Calculated properties

DFT (r2SCAN) gives Hf3C2N [P-3m1] a width of the photon-energy interval showing hyperbolic behaviour of 0.00 eV, a chroma √(a*² + b*²) of 5, a CIE 1976 lightness (L*) of 57, a color coordinate a* of 5, a CIELAB b* of -2 and a smallest eigenvalue of the plasma frequency tensor of 4.25 eV.

r2SCAN+rVV10 gives NH4In8(PH4)I10 [Pm] a density ρ of 4.79 g/cm3, a decomposition energy (negative if stable) of 39 meV per atom and a cohesive energy (E_coh) of 2.65 eV atom⁻¹.

DFT (r2SCAN) gives AlLiSi2C3 [Cmc21] a B_0 of 184 GPa.

DFT (PBEsol) predicts that the Mn-Ni-Al compound MnNiAl2 [P4/mmm] has a fully quasi-harmonic average linear thermal expansivity at 300 K using the PBEsol functional of 10.9 ppm/K and an absolute ratio of negative- to positive-Grüneisen mode contributions to thermal expansion at 300 K (PBEsol) of 0.00 %.

DFT (r2SCAN) predicts that TaHf3CaBa2KO12 [P1] (temperature: 300) has a largest eigenvalue of κ_lat (r2SCAN, phonon BTE, T = 300 K) of 2.03 W/(m·K), a r2SCAN-BTE orientationally averaged lattice thermal conductivity at 300 K in the isotopically pure limit of 1.91 W/(m·K), a four-phonon scattering rate of heat-carrying phonons normalized to their total rate at 300 K (Boltzmann equation, r2SCAN functional) of 22.9 %, a r2SCAN BTE mean free path Λ_50 at 50% thermal conductivity accumulation at 300 K of 1.5 nm, a κ_lat along the a axis at 300 K from the phonon Boltzmann equation in r2SCAN of 1.77 W/(m·K) and a κ_lat,b (300 K, BTE, r2SCAN) of 1.95 W/(m·K).

DFT (r2SCAN) predicts that MnCaSiS4 [Pmn21] has a V/N of 25.4 Å³ per atom.

hybrid DFT (HSE06) gives hexagonal manganese telluride (wavelength: 248) a real part of the complex refractive index at 248 nm from HSE06 bands of 2.52 and a HSE06 birefringence at 248 nm of 0.196.

r2SCAN+rVV10 gives ZrF4·3H2O(101) surface [P-1] a surface energy of 0.34 J/m².

an index that was given by hand gives BaOs2Si2 (barium osmium silicide) [Fddd] (gap: HSE06) (remark: with an index that was given by hand) a reticle-induced offset in best focus between two pitches of 6.7 nm, a thickness giving an optical density (OD) of 3 at a wavelength of 193 nm of 54 nm, a dense-line contrast of the mask of 98.6 %, a film refractive index at 193 nm of 2.60 and an imaginary refractive index k of the film at 193 nm of 1.91.

r2SCAN+rVV10 predicts that ordered In0.8Al0.2N(110) surface [Cmc21] has a surface energy of 1.83 J/m².

DFT (r2SCAN) gives the (10-10) surface of NbC [P63/mmc] an electron work function of 3.85 eV. Experiment gives NbC (Fm-3m) a work function of 3.8 eV.

r2SCAN, from the Fermi surface gives CdI2-type zirconium ditelluride an average Drude plasma frequency of 1.25 eV.

MPB, on r2SCAN with the gap of HSE06 gives 1T-hafnium disulfide (remark: the shortest wavelength that was tried) a min. wavelength for anomalous dispersion (negative β_2) in a waveguide of 868 nm.

r2SCAN+rVV10 predicts that Cd3ZnGe2Si2As8 [P-4] has a V/N of 23.7 Å³ per atom.

DFT (r2SCAN) predicts that DyBiO3 [R3c] (carriers: electrons, per-atom: 0.05) has a T_c at 0.05 e/atom electron doping (r2SCAN) of 12.1 K, a T_c (anisotropic, r2SCAN, 0.05 e⁻/atom doping) of 11.8 K, a r2SCAN electron-phonon coupling constant λ at a doping of 0.05 electrons per atom of 1.59 and a logarithmic average phonon frequency ω_log at a doping of 0.05 electrons per atom in r2SCAN of 7.8 meV.

r2SCAN+U predicts that KFeO2 [Pbca] has a B_0 of 58 GPa.

the Bethe-Salpeter equation (on r2SCAN's bands, from G0W0's gap) predicts that tetragonal barium peroxide [I4/mmm] has a theoretical E_opt (lowest bright exciton, QP gap from G0W0) of 4.13 eV.

DFT (r2SCAN) predicts that the (103) surface of NiCu2Al6 [I4/mmm] (no spin) has an electron work function of 4.31 eV.

DFT (r2SCAN) gives Sr4Ta3VO12 (strontium tantalum vanadium oxide) [I41/a] (remark: the magnetic order is undecided) a largest site-resolved magnetic moment of 1.90 μB and a saturation magnetisation μ_0M_s of 0.00 T.

DFT (PBEsol) gives δ-Ni3Sb a V/N of 12.4 Å³ per atom. When Ni3Sb (Pmmn) is measured, the volume is 13.02 Å³/atom (diffraction).

DFT (r2SCAN) gives PbDyBi3Si3O13 [P21] a density ρ of 7.56 g/cm3 and a decomposition energy (negative if stable) of 31 meV per atom.

r2SCAN+rVV10 predicts that InSbTe2 [R-3m] has a density ρ of 6.52 g/cm3, a cohesive energy (E_coh) of 2.81 eV atom⁻¹ and a density of states at the Fermi energy of 0.053 per eV per atom.

DFT (r2SCAN) predicts that the (111) surface plane of Co6NiCuB4 (cobalt nickel copper boride) [Pm] has a surface energy of 2.61 J/m².

r2SCAN+rVV10 predicts that WTe3O9 [P31c] has a pressure dependence of the mean index of refraction d⟨n⟩/dP of 21.10 10⁻³ per GPa, a stress-optical constant C_max of 7.96 per TPa, a max. AOFM for longitudinal acoustic waves of 35.50 10⁻¹⁵ s³/kg and a largest Brillouin scattering figure of merit n⁷p²/ρv of 685.5 10⁻⁹ m² s/kg.